Calculated properties

At the GGA-PBEsol level, C1 Hf2 O1 in R-3m shows a DOS within ~0.4 eV of EF of 0.272 states/eV per atom. At the GGA-PBEsol level, a neutral P-on-Ga antisite in GaBP2 in R3m (28-atom cell, from the pure elements) shows a ΔEf of 1.3 eV. According to HSE06@PBE, tetragonal BaSnF4 has a theoretical width of the largest electronic gap close to EF of 4.372 eV and a theoretical HOMO-LUMO energy gap ΔEHL of 4.372 eV. At the GGA-PBE level, the (100) surface of rutile TiO2 (9.2 Å film) shows an IP of 7.7 eV. In the lab, TiO2 (P42/mnm) shows an ionisation energy of 8.2 eV ((110) face). According to RPBE, the (110) surface of antifluorite Li2Se in Fm-3m (8.5 Å film) (remark: doubtful: it includes the strain energy of another functional's geometry) has a specific surface energy of 0.5 J m-2. According to MACE-MPA-0 (machine-learned potential), a nitrogen dopant on an oxygen site in Ba1 Nb2 O6 Sr1 in I4/mmm (1 in 18) has a substitution energy E_sub of 2.7 eV. At the PBE0@PBE level, the (11-20) surface of Al2 P1 Sb1 in R3m (8.3 Å film) shows an IP of 5.8 eV. According to revPBE, rock-salt ScN in Fm-3m has a DOS within ~0.4 eV of EF of 0.033 states/eV per atom. According to PET-OMAD-S (machine-learned potential), the (010) surface of Zn6SSe5 in Cm (18.1 Å film) has a specific surface energy of 0.4 J m-2. According to GGA-PBE, the (11-20) surface of CdHgS2 in R3m (8.4 Å film) has an IP of 5.8 eV. At the HSE06@PBE level, Hg1 S7 Se1 Zn7 in Pm shows a theoretical Eg of 2.3 eV. According to HSE06@PBE, the (010) surface of Hf1 O4 Zr1 in P21/m (6.9 Å film) has a theoretical Eg of 6.3 eV. At the LDA level, an iodine dopant on a sulfur site (next to 3 Mo) in Mo1 S2 Se6 W3 in P3m1 (1 in 6) (remark: doubtful: it includes the strain energy of another functional's geometry) shows a substitution energy E_sub of 1.7 eV. At the MACE-MPA-0 (machine-learned potential) level, Fe1 Ga1 Mn1 Pt1 in F-43m shows a softest optical mode frequency at q = 0 (negative if unstable) of 144.2 cm⁻¹. At the GGA-PBE level, the (0001) surface of hcp Ag in P63/mmc (9.7 Å film) shows a DOS within ~0.2 eV of EF of 0.309 states/eV per atom. According to PBE+D3(BJ), a neutral vacancy on the tin sublattice in Se4 Sn1 Zr1 in P-3m1 (24-atom cell) has an average outward breathing displacement of the defect's nearest neighbours of -0.265 angstrom and a largest displacement magnitude among host-lattice atoms of 1.498 angstrom. At the GGA-PBEsol level, O8 Ti1 V3 in C2/m shows a DOS within ~0.4 eV of EF of 0.504 states/eV per atom, an electron spin polarization in an energy window around EF of 78.86 % and a largest atomic spin magnetic moment of 0.769 μ_B. According to PET-MAD-S 1.6 (machine-learned potential), Au2 Cu9 Pt1 in P-3m1 has a Voigt–Reuss–Hill shear modulus of 59.38 GPa, a polycrystalline Young's modulus (Hill) of 155.7 GPa, a single-crystal elastic constant C11 of 231.6 GPa, a single-crystal elastic constant C12 of 98.04 GPa, a single-crystal elastic constant C13 of 83.20 GPa and a single-crystal elastic constant C33 of 246.4 GPa. According to PBE+D3(BJ), a scandium dopant on a molybdenum site (site 2 of 2) in Mo2 Nb1 S8 W1 in P3m1 (1 in 6) has a substitution energy E_sub of 0.1 eV. According to GGA-PBE, Sn2Ge2SeTe3 in Cm has a softest optical mode frequency at q = 0 (negative if unstable) of 37.97 cm⁻¹. According to GGA-PBEsol, the (010) surface of Ca2Si2As3Br3 in Cm (8.2 Å film) has a mean NN distance of 2.475 angstrom, a film thickness t from the outermost nuclear positions of 9.186 angstrom and a minimum distance between any two atoms of 2.163 angstrom. At the PBEsol+D3(BJ) level, a neutral interstitial lithium atom in rock salt CaSe in Fm-3m (32-atom cell, Se-rich) (remark: doubtful: it includes the strain energy of another functional's geometry) shows a ΔEf of 0.6 eV. According to HSE06@PBE, the (10-10) surface of Al5GaAs6 in P31m (18.2 Å film) has an electron affinity χ of 3.7 eV. According to HSE, Sb substituting for Ge in Bi2GeO5 in Cmc21 (1 in 4) (remark: doubtful) has a theoretical width of the largest electronic gap close to EF of 1.319 eV. As measured, Bi2GeO5 (orthorhombic, Cmc21) has an optical gap of 3.35 eV (powder, nanostructure, from absorption edge near 370 nm, nanosheet microflowers, UV-vis diffuse reflectance). At the MEAM (force field) level, the (0001) surface of Co2 Mn1 in P-3m1 (17.6 Å film) shows a specific surface energy of 1.8 J m-2. At the GGA-PBEsol level, the (100) surface of Al2 N5 Sc3 in C2/m (17.6 Å film) shows a specific surface energy of 3.1 J m-2. According to GGA-PBEsol, fergusonite YNbO4 in C2/c has a cell parameter a of 6.996 angstrom, a cell parameter along the b axis of 10.91 angstrom, a length of lattice vector c of 5.057 angstrom, a crystallographic density Dx of 5.630 g cm⁻³, a mean NN distance of 1.952 angstrom and a β (conventional cell) of 131.3 deg. As measured, it has a = 7.645, b = 10.999, c = 5.317 Å (structure refinement by Weitzel & Schröcke, on the paper's own axes) and a density of 5.57 g/cm³ (β-fergusonite, calculated from cell). According to SCAN, a silicon dopant on a bismuth site in a sheet of Bi2 Te3 (25% Si) has a theoretical width of the largest electronic gap close to EF of 0.494 eV and a theoretical HOMO-LUMO energy gap ΔEHL of 0.000 eV. According to r²SCAN, neutral antisite sulfur on the molybdenum sublattice in Mo1 Nb1 S4 in P-3m1 (36-atom cell, from the pure elements) (remark: doubtful: it includes the strain energy of another functional's geometry) has a ΔEf of 6.7 eV. According to GGA-PBEsol, ScAl2As3 in P-6m2 has a cell parameter a of 3.742 angstrom and a length of lattice vector c of 9.265 angstrom. According to GGA-PBE, a bismuth dopant on a titanium site (site 1 of 2) in N5 Ti4 Zr1 in Immm (25% Bi) has a cell parameter a of 3.144 angstrom, a cell parameter along the b axis of 4.532 angstrom, a length of lattice vector c of 16.32 angstrom, a ⟨dNN⟩ (dopant site, 6-fold coordination) of 2.401 angstrom and a per-atom volume change ΔV/V0 of 14.48 %. At the GGA-PBE level, Cu2In2STe2Se in P1 shows a crystallographic density Dx of 5.535 g cm⁻³, a mean NN distance of 2.468 angstrom, a cell parameter a of 5.999 angstrom, a cell parameter along the b axis of 6.003 angstrom, a length of lattice vector c of 7.358 angstrom and an average distance from Se to its 4 nearest neighbors of 2.570 angstrom.